Q: What does PBE+U give for monoclinic CuNi3O2F6 (space group P21/c, monoclinic)?
A: The atomic volume is 11.4 A^3/atom.

Task: estimate the PET-OMat-S (machine-learned potential) result for SiGe5N8 (space group Pm) (-3% biaxial strain in the (001) plane).
Answer: atomic volume 11.9 A^3/atom

Task: estimate the PET-OMAD-S+D3(BJ) (machine-learned potential) result for rhombohedral ordered Al1.5Ga0.5O3 (space group R3, rhombohedral) (at 12 GPa).
Answer: atomic volume 8.3 A^3/atom

Task: estimate the bond-order (force field) result for monoclinic Cd6Se5Te (space group Cm, monoclinic).
Answer: atomic volume 28.5 A^3/atom

Q: What does PBEsol give for tetragonal ordered Cd0.5Zn0.5C2N2S2 (space group I-4, tetragonal)?
A: The atomic volume is 20.3 A^3/atom.

Q: What does PBEsol give for cubic dicopper selenide (Cu2Se) (space group Pn-3m, cubic)?
A: The atomic volume is 22.6 A^3/atom.
Experimentally, Cu2Se (F-43m) has a volume of 16.60 Å³/atom (diffraction).

Task: estimate the MACE-MPA-0 (machine-learned potential) result for tetragonal Cr2HF (space group P-4m2, tetragonal) (remark: not the ground state; doubtful: it relaxed to a cell whose proportions differ from the given one's by over 8%).
Answer: atomic volume 17.7 A^3/atom

Q: What does SevenNet-l3i5 (machine-learned potential) give for tetragonal Y2TiAlO6 (space group P4/mmm, tetragonal)?
A: The atomic volume is 11.0 A^3/atom.

Q: What does SCAN give for rhombohedral LaFeO3 (space group R-3c) (no spin)?
A: The atomic volume is 11.0 A^3/atom.
When LaFeO3 (Pnma) is measured, the volume is 12.14 Å³/atom (275 K, diffraction).

Task: estimate the PBEsol result for LaPtAl3 (space group I4mm).
Answer: atomic volume 20.1 A^3/atom

Q: What does r²SCAN give for fluorite-type PtSn2?
A: The atomic volume is 22.6 A^3/atom.
Measurements on it find a volume of 22.25 Å³/atom (diffraction).

Task: estimate the PBEsol result for zinc-blende GaAs (space group F-43m).
Answer: atomic volume 22.7 A^3/atom
As measured, it has a volume of 22.59 Å³/atom (diffraction).

Task: estimate the PET-MAD-S 1.6 (machine-learned potential) result for tetragonal Ca4AlBi (space group P4mm, tetragonal).
Answer: atomic volume 33.1 A^3/atom

Task: estimate the r²SCAN result for trigonal ordered Ge0.75Si0.25 (space group P3m1, trigonal) (-0.75% biaxial strain in the (0001) plane).
Answer: atomic volume 21.7 A^3/atom

Task: estimate the LDA result for monoclinic MnHg2Te3 (space group Cm, monoclinic).
Answer: atomic volume 31.1 A^3/atom

Task: estimate the GFN1-xTB (tight binding) result for InGaAs2 (space group Cm) (Cm order with 39% unlike pairs).
Answer: atomic volume 24.9 A^3/atom

Task: estimate the PBEsol result for orthorhombic disodium triselenide (Na2Se3) (space group Cmc21, orthorhombic).
Answer: atomic volume 23.7 A^3/atom

Q: What does PET-OMat-S (machine-learned potential) give for trigonal TiMoN2 (space group P3m1, trigonal)?
A: The atomic volume is 9.9 A^3/atom.

Task: estimate the PET-OMat-S (machine-learned potential) result for SmLa (space group R-3m) (-0.75% uniaxial strain along [1-100]).
Answer: atomic volume 35.3 A^3/atom

Q: What does r2SCAN+rVV10 give for CdI2 (space group R-3m)?
A: The atomic volume is 35.9 A^3/atom.
Measurements on CdI2 (P3m1) find a volume of 35.45 Å³/atom (diffraction).

Task: estimate the CHGNet 0.3.0+D3(BJ) (machine-learned potential) result for orthorhombic barium dihydride (+1.2% uniaxial strain along [100]).
Answer: atomic volume 17.9 A^3/atom
Measurements on unstrained BaH2 (Pnma) find a volume of 18.54 Å³/atom (diffraction).

Q: What does PBE give for rhombohedral Mo6CoSe8 (space group R-3, rhombohedral)?
A: The atomic volume is 20.0 A^3/atom.

Q: What does PET-MAD-S 1.6 (machine-learned potential) give for trigonal Ga2NAs (space group P3m1, trigonal)?
A: The atomic volume is 16.7 A^3/atom.

Task: estimate the r²SCAN result for orthorhombic Ti3CoPd2Ge3 (space group Amm2, orthorhombic) (-2% uniaxial strain along [001]).
Answer: atomic volume 14.8 A^3/atom

Task: estimate the rVV10 result for monoclinic HfMoTe4 (space group Pm, monoclinic).
Answer: atomic volume 29.1 A^3/atom

Task: estimate the PET-OMat-S (machine-learned potential) result for cubic strontium titanium trioxide (-1.2% uniaxial strain along [111]).
Answer: atomic volume 12.2 A^3/atom
Experiment gives unstrained SrTiO3 (Pm-3m) a volume of 11.91 Å³/atom (diffraction).

Q: What does AM05 give for wolfram (W)?
A: The atomic volume is 15.7 A^3/atom.
Experimentally, it has a volume of 15.85 Å³/atom (diffraction).

Task: estimate the PET-OMat-S (machine-learned potential) result for NiO (space group R-3m).
Answer: atomic volume 9.4 A^3/atom
As measured, NiO (Fm-3m) has a volume of 9.12 Å³/atom (diffraction).

Task: estimate the optB86b-vdW result for elemental ruthenium (Ru) (+0.75% biaxial strain in the (0001) plane).
Answer: atomic volume 13.6 A^3/atom
In the lab, unstrained Ru (P63/mmc) shows a volume of 13.55 Å³/atom (diffraction).

Q: What does PBE give for hexagonal perovskite caesium magnesium chloride (-0.5% biaxial strain in the (0001) plane)?
A: The atomic volume is 29.8 A^3/atom.

Q: What does PET-OMAD-S+D3(BJ) (machine-learned potential) give for trigonal ordered Ga0.5Al0.5As (space group P3m1, trigonal) (-0.75% biaxial strain in the (0001) plane)?
A: The atomic volume is 21.9 A^3/atom.

Q: What does SevenNet-l3i5+D3(BJ) (machine-learned potential) give for β-tritin tetranitride (space group P63/m, hexagonal) (+0.75% uniaxial strain along [0001])?
A: The atomic volume is 17.1 A^3/atom.